ZrPtPd2 [P4/mmm] was studied in GGA-PBEsol, where its lowest optical phonon at the zone centre (negative if imaginary) equals 132.0 cm⁻¹, its resistivity from phonons at 300 K (in the basal plane) equals 11.80 μΩ cm, its resistivity from phonons at 300 K (along c) equals 12.81 μΩ cm, its electron-phonon coupling constant λ equals 0.081 and its electrons' mean free path at 300 K equals 63.05 nm. Os₃Al [Fm3̄m, #225] was studied in TM, where its density of states within about 0.2 eV of the Fermi level equals 1.025 states/eV per atom and its mean Fermi velocity equals 2.557 10⁵ m/s. SrMgO4 [C2] was studied in vdW-DF2, where its volume equals 13.1 Å³ per atom. Ta₂Nb₄C₃N₃ [P3m1, #156] was studied in GGA-PBEsol, where its bulk modulus equals 331 GPa. Within PET-OMat-S (machine-learned potential), YScO₂S [P4mm, #99] is found to have a shear modulus (Hill average) of 34.80 GPa, a Young's modulus (Hill average) of 93.30 GPa, an elastic constant C11 of 186.7 GPa, an elastic constant C12 of 55.83 GPa, an elastic constant C13 of 63.54 GPa and an elastic constant C33 of 142.3 GPa. InBAl₆N₈ [P3m1, #156] was studied in HISS, where its theoretical band gap equals 3.05 eV. Hf2Ta2C3N [Pmmm] was studied in GGA-PBEsol (remark: without LO-TO splitting), where its highest zone-center phonon frequency equals 712 cm⁻¹. LaYC4 [Cmmm] was studied in GGA-PBEsol, where its density of states within about 0.4 eV of the Fermi level equals 0.304 states/eV per atom, its highest zone-centre vibration of the computed cell equals 1673 cm⁻¹ and its energy of mixing from YC2 and LaC2 in the I4/mmm structure equals 46.51 meV/atom. CuCNSe [R3m] was studied in DFT-LDA, where its formation energy equals 0.29 eV per atom. Zn3TaVO8 [Cmc21] was studied in r²SCAN, where its formation energy equals -2.24 eV per atom. Within SCAN, K₂Mg₃SnP₄ [C222, #21] is found to have a theoretical smallest direct gap of 1.696 eV. SnGeBi₂S₅ [R3m, #160] was studied in vdW-DF3-opt1, where its formation energy equals -0.44 eV per atom. In₆P₃BiSb₂ [P3m1, #156] was studied in PET-OMat-S (machine-learned potential), where its lowest optical phonon at the zone centre (negative if imaginary) equals 20.06 cm⁻¹. Within GGA-PBEsol, InGaNSb [Pm, #6] is found to have a mean distance from the Sb site to its 4 nearest neighbours of 3.049 Å. Within optB86b-vdW, Hf2TiN2 [R-3m] is found to have a volume of 12.9 Å³ per atom. Within BEEF-vdW, VW₂ [I4/mmm, #139] is found to have a volume of 15.2 Å³ per atom. Experiment gives TaMoN (P4/nmm) a volume of 12.34 Å³/atom (diffraction). TaMoN [P4/nmm, #129] was studied in HSE, where its volume equals 12.2 Å³ per atom. Within MACE-MPA-0 (machine-learned potential), BaMgPdCd [R3m, #160] is found to have a bulk modulus of 32 GPa. Ni₂CuIn [I4/mmm, #139] was studied in DFT-LDA, where its density of states within about 0.2 eV of the Fermi level equals 0.346 states/eV per atom and its mean Fermi velocity equals 7.006 10⁵ m/s. BaSrCdF₆ [Imm2, #44] was studied in GGA-PBEsol, where its volume equals 16.0 Å³ per atom. LuNi₂B₂C [I4/mmm, #139] (+0.5% uniaxial strain along [001]) was studied in GGA-PBEsol, where its volume equals 10.3 Å³ per atom. Within HSE12s, Ba₂Sr₃LaCa₆ [I4mm, #107] is found to have a density of states within about 0.4 eV of the Fermi level of 1.341 states/eV per atom. ordered InP₀.₄Sb₀.₆ [I4̄m2, #119] was studied in HSE, where its formation energy equals -0.22 eV per atom. SrBi₂O₆ [P3̄1m, #162] (+3% biaxial strain in the (10-10) plane) was studied in r²SCAN (remark: without LO-TO splitting), where its highest zone-center phonon frequency equals 563 cm⁻¹. Within PBEsol+SOC, Co4HfV3 [Im-3m] is found to have a density of states within about 0.4 eV of the Fermi level of 1.176 states/eV per atom, a largest spin moment on one atom of 1.083 μB and a largest orbital moment on one atom, in size of 0.046 μB. K₃Lu₃Se₄S₂ [C2/m, #12] was studied in GGA-PBEsol, where its hole mass (harmonic mean over directions) equals 0.407 m_e, its shear modulus (Hill average) equals 25.48 GPa, its Young's modulus (Hill average) equals 63.59 GPa, its highest zone-centre vibration of the computed cell equals 245.2 cm⁻¹, its energy of mixing from KLuSe2 and KLuS2 in the P-3m1 structure equals 4.133 meV/atom and its Poisson's ratio (Hill average) equals 0.247. Ba2Ga2Al2Se3S5 [P1] was studied in DFT-LDA (remark: doubtful: it includes the strain energy of another functional's geometry), where its formation energy equals -1.32 eV per atom. TaNO [C2/m, #12] (-1.6% biaxial strain in the (001) plane) was studied in r²SCAN, where its longest distance from Ta to its first shell of neighbours equals 2.288 Å and its strain normal to the (001) plane equals 1.022 %. Li₃Sc₃Ag₃AlGa₂ [Imm2, #44] was studied in HSE (remark: doubtful: the gap is so narrow that the bands may be crossed or inverted), where its theoretical band gap equals 0.10 eV. Within GGA-PBEsol, CdTlN₃O₆ [R3, #146] is found to have a lowest optical phonon at the zone centre (negative if imaginary) of 38.47 cm⁻¹, a mean electronic relative permittivity of 3.591, a long-wavelength refractive index (mean over directions) of 1.895 and a birefringence (extraordinary less ordinary index) of 0.004. Within LDA (VWN), PtTe [R-3m] (+2.4% uniaxial strain along [1-100]) is found to have a density of states within about 0.2 eV of the Fermi level of 0.474 states/eV per atom and a mean Fermi velocity of 7.837 10⁵ m/s. Y2ZnAl [Fm-3m] was studied in HSE, where its volume equals 23.3 Å³ per atom.